At the HSE06 hybrid DFT level, monoclinic Co3YO6 (C2/c) shows a lattice contribution to the a-axis thermal conductivity at room temperature (HSE06 + BTE) of 41.05 W/mK, a b-axis lattice thermal conductivity at room temperature (HSE06, phonon BTE) of 39.29 W/mK, a c-axis κl at room temperature obtained by solving the BTE at the HSE06 level of 13.75 W/mK, a phonon mean free path at 50% cumulative lattice thermal conductivity at room temperature (BTE, HSE06) of 38.7 nm, an orientation-averaged phonon thermal conductivity at room temperature excluding phonon-isotope scattering (BTE with the HSE06 hybrid functional) of 31.11 W/mK and a Γ_4ph/Γ_total of heat-carrying modes (300 K, BTE, HSE06) of 3.3 %.
According to r2SCAN+rVV10, the (20-1) surface of Lu4Zr3O12 (P-1) has a surface energy of 1.45 J m⁻².
At the r2SCAN+D4 level, rhombohedral Mo6W (10-17) (R-3m) shows an E_vac − EF of 4.55 eV.
According to r2SCAN+U, tetragonal WFeBa2O6 (I4/mmm) has a net magnetic moment μ of 0.00 μB per atom.
According to HSE06 hybrid DFT, wurtzite AlAs has a volume of 23.0 A^3/atom. When AlAs (F-43m) is measured, the volume is 22.67 Å³/atom (diffraction).
At the r2SCAN meta-GGA level, monoclinic Ta2PaB3O12 (3 1 0) (C2/c) shows a surface energy of 0.70 J m⁻².
According to r2SCAN+rVV10, orthorhombic Mg2TeS (Pna2_1) has a hydrostatic piezoelectric strain constant of 0.8 pC/N, a lowest principal piezoelectric d coefficient (E ∥ polar axis) of -5.6 pC/N, a highest piezoelectric charge constant in shear of 15.5 pC/N and a highest piezoelectric coupling k² for thickness-shear vibration of 6.7 %.
At the r2SCAN+rVV10 level, trigonal Ag2GeCl6 (P-31m) shows a volumetric mass density of 4.20 g/cm³, an energy relative to the most stable decomposition products of 126 meV/atom and an E_coh per atom of 2.84 eV per atom.
At the r2SCAN meta-GGA level, monoclinic Re2TlKO8 (1 1 0) (P2_1) shows a surface energy of 0.13 J m⁻².
According to r2SCAN meta-GGA, tetragonal VTa3Sr4O12 (P4/mnc) has a maximum on-site magnetic moment of 1.84 μB, a spontaneous magnetization of 0.09 T, a Fermi-level spin polarization magnitude of 100 % and a min(E_non-FM) − EFM of 8 meV per magnetic atom.
At the r2SCAN with the coupling to phonons level, hexagonal Ru2B3 (P6_3/mmc) (spin-orbit: if heavy) shows a Sommerfeld coefficient γ (r2SCAN, SOC-corrected where applicable) of 2.45 mJ/(mol K²).
At the r2SCAN+rVV10 level, Na2BaS4 (I4/mcm) shows a theoretical EP at the smallest direct gap of 0.08 eV.
At the HSEsol level, tetragonal Ga2BeO4 (I-42d) shows a formation energy from the elements of -2.26 eV per atom.
According to GGA-PBEsol, hexagonal Be4Pb2O7 (P6_3mc) has a G-modulus of 85 GPa and a Young's modulus (Y) of 218 GPa.
At the HSE06 hybrid DFT level, monoclinic BiSrKTeO6 (P2_1) shows a theoretical bandgap energy of 2.93 eV.
According to r2SCAN meta-GGA, orthorhombic CoAsS (Pmn2_1) has a formation energy from the elements of -0.48 eV per atom.
At the HSE06 hybrid DFT level, orthorhombic NbAlBa4O8 (Cmmm) shows a theoretical Eg^dir of 4.15 eV and a theoretical band-gap energy (incl. SOC) of 4.12 eV.
According to r2SCAN+rVV10, the (100) surface of Cs4CdZnSn2 (P42/m) has a surface energy of 0.32 J m⁻².
At the r2SCAN meta-GGA level, cubic SiC4 (Pn-3m) (temperature: 300) shows a r2SCAN-BTE phonon thermal conductivity at room temperature, maximised over all directions of 4.75 W/mK, a mean κ_lat at room temperature with no phonon–isotope scattering (r2SCAN phonon BTE) of 4.76 W/mK, a Γ_4ph/Γ_total of heat-carrying phonons at room temperature (r2SCAN, BTE) of 56.1 %, a phonon mean free path at which the normalized cumulative κL reaches 0.5 (BTE with r2SCAN, T = 300 K) of 4.0 nm, a lattice thermal conductivity along the a axis at room temperature from the Boltzmann transport equation with r2SCAN of 4.75 W/mK and a κL along b at room temperature (r2SCAN, phonon BTE) of 4.75 W/mK.
According to r2SCAN meta-GGA, triclinic Ir3Sm7O18 (P-1) has a volume of 13.9 A^3/atom.
At the r2SCAN+U level, tetragonal Mn3Cu3O8 (P4_32_12) shows a volume of 10.2 A^3/atom.
According to r2SCAN meta-GGA, hexagonal Ir6Ta7B8 (P6/m) has a formation energy from the elements of -0.71 eV per atom.
According to r2SCAN, for one domain at 0 K, NbNaO3 (phase Q) has an absolute c-axis piezoelectric strain coefficient d33 of 20.2 pC/N.
According to r2SCAN, for one domain at 0 K, orthorhombic WMg3N4 (Pmn2_1) has an absolute c-axis piezoelectric strain coefficient d33 of 14.3 pC/N.
According to r2SCAN+rVV10, Li17Mg5Pd7Ge7Te4 (R3m) has a transparency bandwidth above the lowest plasmon energy of 0.00 eV, a width of the spectral range with hyperbolic behavior of 0.07 eV, a chroma √(a*² + b*²) of 25, a perceptual lightness L* of 45, a CIE a* of 15 and a CIELAB b* of -20.
According to r2SCAN+U, rhombohedral Ni5Sr6O15 (R32) has an αV/3 (r2SCAN+U, full QHA, 300 K) of 12.5 ×10⁻⁶ K⁻¹, a fraction of the positive contribution to thermal expansion canceled by modes with negative Grüneisen parameters at room temperature (r2SCAN+U) of 0.00 %, a CLTE along the lowest-expansion direction (300 K, r2SCAN+U) of 9.1 ×10⁻⁶ K⁻¹ and a maximum eigenvalue of the thermal expansion tensor at room temperature calculated with r²SCAN+U of 13.0 ×10⁻⁶ K⁻¹.
According to r2SCAN meta-GGA, tetragonal VCs4Se4 (P4_2/nmc) has a theoretical bandgap energy of 0.35 eV.
According to HSE06 hybrid DFT, MgMnTeO6 (P312) has a net magnetic moment μ of 0.00 μB per atom.
At the r2SCAN+rVV10 level, monoclinic AlCsTe2 (0 0 1) (C2/c) shows a surface energy of 0.23 J m⁻².
According to r2SCAN+rVV10, tetragonal GeClF2 (I4/mcm) has a volumetric mass density of 3.40 g/cm³, an energy relative to the most stable decomposition products of 263 meV/atom, an E_coh per atom of 3.55 eV per atom and a N(EF) of 0.15 per eV per atom.
According to r2SCAN+rVV10, the (10-1) surface of TlNbI3Br2Cl (P1) has a surface energy of 0.17 J m⁻².
According to r2SCAN+U, rhombohedral NpLa2O4S (R-3m) (remark: the magnetic order is undecided) has a maximum on-site magnetic moment of 2.69 μB, a spontaneous magnetization of 0.25 T and a min(E_non-FM) − EFM of 0.0 meV per magnetic atom.